Computed values

Crystal	Symmetry	System	Functional	Remark	Result	experiment
Cs2Al2As2O9	P-1, #2	substitutional germanium impurity at the arsenic site, 1/4 substitution	HSE06	-	calculated largest Eg near the Fermi energy 3.199 eV; calculated E_LUMO − E_HOMO 2.604 eV; total spin moment per cell 1 μ_B; maximum atom-resolved spin moment 0.794 μ_B	-
InGaAl3N5	Imm2, #44	neutral vacant aluminum site (site 2 of 3), 50 atoms per supercell	r2SCAN+D3(BJ)-ATM	doubtful	calculated largest Eg near the Fermi energy 1.111 eV	-
chalcopyrite AgInSe2	I-42d, #122	-	HSE06	-	calculated largest Eg near the Fermi energy 0.955 eV; calculated E_LUMO − E_HOMO 0.955 eV	band gap = 1.24 eV (chalcopyrite, direct)
Zn2SiO4	I-42d	-	DD-RSH-CAM	-	calculated largest Eg near the Fermi energy 6.896 eV; calculated E_LUMO − E_HOMO 6.896 eV	Zn2SiO4 (willemite, R-3): band gap = 5.4 eV
cotunnite HfO2	Pnma, #62	substitutional silver impurity at the hafnium site, 1/8 substitution	rev-vdW-DF2	-	calculated largest Eg near the Fermi energy 3.076 eV; calculated E_LUMO − E_HOMO 0.123 eV	undoped HfO2 (phase not stated): band gap = 5.8 eV (approximate value)
defect chalcopyrite CoGa2S4	-	-	HSE06	-	calculated largest Eg near the Fermi energy 3.035 eV; calculated E_LUMO − E_HOMO 3.035 eV; maximum atom-resolved spin moment 2.587 μ_B	-
In2Te5(I)	-	-	evGW0@r2SCAN	-	calculated largest Eg near the Fermi energy 1.460 eV; calculated E_LUMO − E_HOMO 1.460 eV	-
Mg3Y2Si3N8	Pm, #6	neutral vacant nitrogen site (site 4 of 6), 32 atoms per supercell	HSE06	-	calculated largest Eg near the Fermi energy 1.097 eV; calculated E_LUMO − E_HOMO 0.000 eV	-
Cd5ZnO6	C2/m, #12	substitutional bismuth impurity at the cadmium site (site 2 of 3), x_Bi = 5%	TASK	-	calculated largest Eg near the Fermi energy 1.291 eV; calculated E_LUMO − E_HOMO 0.000 eV	Cd5ZnO6 (alloy, Fm-3m): band gap = 1.09 eV (film, ARPES)
RbBeF3	P212121, #19	neutral interstitial hydrogen, 40 atoms per supercell	HSE06	-	calculated largest Eg near the Fermi energy 6.328 eV; calculated E_LUMO − E_HOMO 6.328 eV; total spin moment per cell 1 μ_B	-
MgSiO3 post-perovskite	-	-	AM05	-	calculated largest Eg near the Fermi energy 5.173 eV; calculated E_LUMO − E_HOMO 5.173 eV	MgSiO3 (enstatite, Pbca): band gap = 8.8 eV (300 K, normal-incidence specular reflectance)
PbCd7S8	Amm2, #38	neutral vacant cadmium site (site 3 of 4), 32 atoms per supercell	r2SCAN	-	calculated largest Eg near the Fermi energy 0.834 eV; calculated E_LUMO − E_HOMO 0.000 eV	-
Cs2SeS2	Cmc21, #36	neutral vacant cesium site (site 1 of 2), 40 atoms per supercell	LDA	-	calculated largest Eg near the Fermi energy 0.989 eV; calculated E_LUMO − E_HOMO 0.000 eV	-
PbTiO3	C2/c, #15	substitutional phosphorus impurity at the oxygen site (site 2 of 3), 1/24 substitution	HISS	doubtful	calculated largest Eg near the Fermi energy 1.869 eV	-
Th2NAsO	P3m1, #156	substitutional carbon impurity at the nitrogen site, 1/6 substitution	PBEsol	-	calculated largest Eg near the Fermi energy 0.810 eV; calculated E_LUMO − E_HOMO 0.000 eV	-
Rb2Li2ZrTe4	C2	-	HSE06	-	calculated largest Eg near the Fermi energy 2.371 eV; calculated E_LUMO − E_HOMO 2.371 eV	-
Ga3AlAsSb3	P1, #1	neutral vacant gallium site (site 1 of 3), 32 atoms per supercell	HSE06	-	calculated largest Eg near the Fermi energy 0.404 eV; calculated E_LUMO − E_HOMO 0.000 eV	-
Ge13Si	R3, #146	substitutional tin impurity at the germanium site (site 5 of 5), 1/52 substitution	r2SCAN+D3(BJ)-ATM	-	calculated largest Eg near the Fermi energy 0.514 eV; calculated E_LUMO − E_HOMO 0.514 eV	-
Hg2Zn5S6Se	Cm, #8	-	mBEEF	-	calculated largest Eg near the Fermi energy 1.362 eV; calculated E_LUMO − E_HOMO 1.362 eV	-
In3Ga5Se6S2	Pm	neutral In-on-Ga antisite (site 2 of 5), 32-atom cell	DD-RSH-CAM	-	calculated largest Eg near the Fermi energy 1.882 eV; calculated E_LUMO − E_HOMO 1.882 eV	-
Ba2SrV2O8	R-3m, #166	neutral antisite strontium on the barium sublattice, 26 atoms per supercell	HSE06	-	calculated largest Eg near the Fermi energy 5.279 eV; calculated E_LUMO − E_HOMO 5.279 eV	-
cinnabar-type HgSe	-	substitutional copper impurity at the mercury site, 1/12 substitution	HSE06	-	calculated largest Eg near the Fermi energy 0.997 eV; calculated E_LUMO − E_HOMO 0.000 eV	undoped HgSe (F-43m): band gap = 0.0 eV (zero-gap material)
SrCaMo2O8	I-4m2	neutral O vacancy (site 2 of 2), 36-atom cell	HSE06	-	calculated largest Eg near the Fermi energy 3.087 eV; calculated E_LUMO − E_HOMO 2.280 eV	-
rutile GeO2	P42/mnm, #136	substitutional beryllium impurity at the germanium site, 1/16 substitution	HSE06	doubtful: the run may have ended in a false, metastable or unconverged electronic or spin state	calculated largest Eg near the Fermi energy 3.654 eV; calculated E_LUMO − E_HOMO 0.049 eV	undoped GeO2 (rutile, P42/mnm): band gap = 4.68 eV
ZnN6	C2, #5	substitutional bismuth impurity at the zinc site, 1/6 substitution	r2SCAN+D3(BJ)-ATM	-	calculated largest Eg near the Fermi energy 1.766 eV; calculated E_LUMO − E_HOMO 1.233 eV	-
Sb2Se3	-	2D sheet	HISS	-	calculated largest Eg near the Fermi energy 1.922 eV; calculated E_LUMO − E_HOMO 1.922 eV	-
Ba2BiTaO6	C2/m	Nb substituting for Bi, 1 in 4	AM05	-	calculated largest Eg near the Fermi energy 1.400 eV; calculated E_LUMO − E_HOMO 0.000 eV	Ba2BiTaO6 (R-3): band gap = 3.2 eV (film, 40 nm, optical absorption)
Zn3Se2Te	C222, #21	-	HSE06	-	calculated largest Eg near the Fermi energy 2.035 eV; calculated E_LUMO − E_HOMO 2.035 eV	-
Zr5S2Se8	C2/m	neutral Se vacancy (site 4 of 4), 30-atom cell	PBEsol0	doubtful: the moment doesn't fit the electron count, so bands are partly filled on this k-mesh	calculated largest Eg near the Fermi energy 0.638 eV; calculated E_LUMO − E_HOMO 0.000 eV; total spin moment per cell 0.500 μ_B; maximum atom-resolved spin moment 0.316 μ_B	-
Ga2GeO5	Pnnm, #58	substitutional tungsten impurity at the germanium site, 1/4 substitution	HSE06	-	calculated largest Eg near the Fermi energy 3.219 eV; calculated E_LUMO − E_HOMO 0.907 eV; total spin moment per cell 2 μ_B	-
Cs2Pt3Se4	Fmmm	Br substituting for Se, 1 in 16	DD-RSH-CAM	-	calculated largest Eg near the Fermi energy 1.103 eV; calculated E_LUMO − E_HOMO 0.981 eV; total spin moment per cell 1 μ_B; maximum atom-resolved spin moment 0.257 μ_B	-
Zr6S3Se8Cl	-	sheet, close pair	HSE06	doubtful: the k-mesh, or the interpolation on it, may be too coarse	calculated largest Eg near the Fermi energy 1.079 eV	-